According to PW91, C15 HfZn2 [Fd-3m] has a volume of 17 Å³/atom. In the lab, it shows a volume of 16.34 Å³/atom (diffraction).